{"formula": "ordered Zr0.5Ti0.5SSe", "sg": "P3m1", "case": "under biaxial strain of -2% in the (0001) plane", "xc": "optB88-vdW", "strain-induced change in total energy [meV/atom]": 7.417, "avg. in-plane stress (+ = tension) [GPa]": -2.665}
{"formula": "ordered Mg0.5Zn0.5O", "sg": "R3m", "case": "+2.4% biaxial (0001) strain at constant perpendicular cell length", "xc": "LDA", "strain-induced change in total energy [meV/atom]": 13.54, "avg. in-plane stress (+ = tension) [GPa]": 7.439}
{"formula": "beta′-AuZn", "xc": "PET-OMat-S (machine-learned potential)", "ΔEf [eV/atom]": -0.22, "experimental value": "formation enthalpy -46.1 kJ/mol (298 K)"}
{"formula": "Ag2S", "sg": "Cmcm", "case": "under biaxial strain of -1.5% in the (001) plane", "xc": "HSE06", "calculated bandgap [eV]": 2.26, "experimental value": "unstrained Ag2S (P21/c): band gap 1.0 eV (diffuse reflectance spectroscopy)"}
{"formula": "ordered InSb0.25As0.5P0.25", "sg": "P-42m", "xc": "PBE", "compression modulus [GPa]": 47}
{"formula": "Ga4Se3S", "case": "sheet", "xc": "PBE+D3(BJ)", "hole conductivity effective mass (directional harmonic mean) [m_e]": 2.950}
{"formula": "zinc-blende FeN", "sg": "F-43m", "case": "+0.5% biaxial strain in the (001) plane", "xc": "PBE", "minimum optical phonon frequency ω_min at the Γ point (imaginary modes negative) [cm-1]": 627.4}
{"formula": "Li3PSeS3", "sg": "Ama2", "xc": "MACE-MPA-0+D3(BJ) (machine-learned potential)", "polycrystalline shear modulus in the Voigt-Reuss-Hill approximation [GPa]": 11.72, "Young's modulus E in the Hill approximation [GPa]": 31.57, "ω_max(Γ) of the simulation cell [cm-1]": 519.6, "relative energy vs. Cm ordering [meV/atom]": 1.854}
{"formula": "GeSi3O8", "sg": "P2/m", "case": "+3% biaxial strain in the (001) plane", "xc": "GLLB-SC", "calculated bandgap [eV]": 5.77}
{"formula": "BaPCl", "sg": "Cc", "xc": "r2SCAN", "smallest first-neighbour distance of chlorine [Å]": 2.249, "d_max from Cl to its first coordination shell [Å]": 2.249}
{"formula": "Ga6Se7", "sg": "P21/m", "case": "under biaxial strain of +1.5% in the (001) plane", "xc": "PBEsol", "εzz (z normal to the (001) plane) [%]": -1.500}
{"formula": "Sn3N4", "sg": "P31c", "xc": "PET-OMat-S (machine-learned potential)", "compression modulus [GPa]": 116, "experimental value": "Sn3N4 (γ, spinel, Fd-3m): bulk modulus 149 GPa (equation of state)"}
{"formula": "α-quartz SiO2", "sg": "P3121", "case": "under biaxial strain of +1% in the (0001) plane", "xc": "PBE", "unit-cell edge length a [Å]": 5.080, "lattice constant c [Å]": 5.506, "ρ [g/cm3]": 2.433, "mean distance to the closest neighbouring atom [Å]": 1.626, "smallest first-neighbour distance of oxygen [Å]": 1.626, "d_max from O to its first coordination shell [Å]": 1.628, "experimental value": "unstrained SiO2 (quartz, P3121): a = 4.91, c = 5.394 Å; unstrained SiO2 (β-quartz (low-temperature form, trigonal), P3121): density 2.65 g/cm³ (293 K)"}
{"formula": "Pt5HgP", "sg": "P4/mmm", "case": "under biaxial strain of +2.4% in the (001) plane", "xc": "SevenNet-l3i5 (machine-learned potential)", "atomic volume [A^3/atom]": 16.7}
{"formula": "GdPtHgCd", "sg": "F-43m", "xc": "SevenNet-l3i5 (machine-learned potential)", "compression modulus [GPa]": 75}
{"formula": "tetragonal BaFe2As2", "sg": "I4/mmm", "case": "+1.2% biaxial strain in the (001) plane", "xc": "PBEsol", "unit-cell edge length a [Å]": 3.965, "lattice constant c [Å]": 12.21, "ρ [g/cm3]": 6.901, "mean distance to the closest neighbouring atom [Å]": 2.519, "smallest first-neighbour distance of arsenic [Å]": 2.306, "d_max from As to its first coordination shell [Å]": 2.306, "experimental value": "unstrained BaFe2As2 (ThCr2Si2 type, I4/mmm): a = 3.962, c = 13.017 Å (298 K)"}